First-principles data

r2SCAN+D3(BJ)-ATM predicts that Ga substituting for Sn (next to 4 Sn) in SiSn in I-4m2 (1 in 25) has a N(E) within ~0.4 eV of EF of 0.109 states/eV per atom.
r2SCAN+D3(BJ) gives Ti substituting for Bi (7-fold site) in Bi2OSF2 in Pmc21 (1 in 8) an average nearest-neighbor distance at the 7-coordinate dopant site of 2.221 Å and a volumetric strain based on volume per atom of -1.695 %.
PBEsol predicts that a (110)-oriented ZnCoFe surface in I4mm (10.1 Å film) has a work function Φ of 4.98 eV.
BEEF-vdW gives a (010)-oriented Ru2Si surface in Pnma (6.0 Å film) a N(E) within ~0.2 eV of EF of 0.996 states/eV per atom.
HSE06 gives Cs2Co3S4 in C2/m a theoretical maximum bandgap in the neighbourhood of the Fermi energy of 2.003 eV, a theoretical E_gap (HOMO-LUMO) of 2.003 eV and a maximum site-projected spin moment of 2.622 μB.
HSE06 gives a (010)-oriented PdSrBa2 surface in Immm (12.1 Å film) a work function Φ of 2.24 eV.
HSE06 predicts that HfZnMgO4 in Cm has a theoretical bandgap energy of 4.89 eV.
HSE06 predicts that the (100) surface of BaFeRhP2 in I-4m2 (5.8 Å film) (remark: doubtful: it includes the strain energy of another functional's geometry) has a surface energy per unit area of 0.74 J/m2.
r²SCAN gives a (110)-oriented GaCoRuTa surface in F-43m (8.5 Å film) (remark: doubtful) a work function Φ of 4.55 eV.
optB88-vdW predicts that the (100) surface of YPd2Zn4 in P42/mnm (11.0 Å film) has a work function Φ of 4.37 eV.
optB88-vdW predicts that a nanosheet of TiPt3TeSe7 in Cm (1 layer) has a cleavage energy of 0.39 J/m2.
PBEsol gives a (110)-oriented film of Ni2Sc3Mg2 (about 11 Å thick (on the ordered crystal's own axes)) a N(E) within ~0.2 eV of EF of 1.046 states/eV per atom, a DOS spin polarization near EF of 11.07 % and a maximum site-projected spin moment of 0.328 μB.
HSE06 gives Br substituting for O in alpha-SnO in P4/nmm (1 in 16) a N(E) within ~0.4 eV of EF of 0.097 states/eV per atom.
SevenNet-l3i5 (machine-learned potential) predicts that a neutral Sc-on-Al antisite in MgScAlO4 in Imma (28-atom cell, from the pure elements) has a formation energy of -1.11 eV.
vdW-DF3-opt1 predicts that a V_{As}⁰ center (4-fold site) in Cd2Mg2CsAs3 in Pmmm (32-atom cell, from the pure elements) (remark: doubtful: it includes the strain energy of another functional's geometry) has a formation energy of 2.03 eV.
HSE06 gives Pd6Pt3Al2Li in C2/m a theoretical bandgap energy of 0.00 eV.
r2SCAN+rVV10 predicts that a neutral Ga-on-Pd antisite in PdNi3Ga3Al in R3 (32-atom cell) has a N(E) within ~0.4 eV of EF of 0.225 states/eV per atom.
r2SCAN+SOC gives a (101)-oriented Au4Mg5Ge surface in P4/mmm (9.5 Å film) (remark: doubtful: it includes the strain energy of another functional's geometry) a surface energy per unit area of 1.08 J/m2.
r2SCAN+D3(BJ)+SOC predicts that the (11-20) surface of Mo2Ru4CuAl in R-3m (4.3 Å film) has a work function Φ of 4.85 eV.
In experiments on AlCo2Nb (Fm-3m), the ordered moment is 0.67 μB (for Co). PBEsol predicts that Heusler AlCo2Nb in Fm-3m has a N(E) within ~0.4 eV of EF of 0.524 states/eV per atom, a DOS spin polarization near EF of 9.79 % and a maximum site-projected spin moment of 1.009 μB.
PET-MAD-S 1.6 (machine-learned potential) predicts that Zn2Ag2Ca in I4/mmm has a formation energy per atom of -0.20 eV/atom.
PBEsol predicts that WCoCaBaO6 in F-43m has a N(E) within ~0.4 eV of EF of 0.329 states/eV per atom, a DOS spin polarization near EF of -83.18 % and a maximum site-projected spin moment of 2.592 μB.
PBEsol gives Ag3AuMg in Cmcm a lowest optical-branch frequency at the BZ center (negative for an imaginary mode) of 59.75 1/cm.
r²SCAN gives a Cl_{i}⁰ center in CoLa4Cl5 in C2/m (30-atom cell, from the pure elements) a formation energy of -3.10 eV.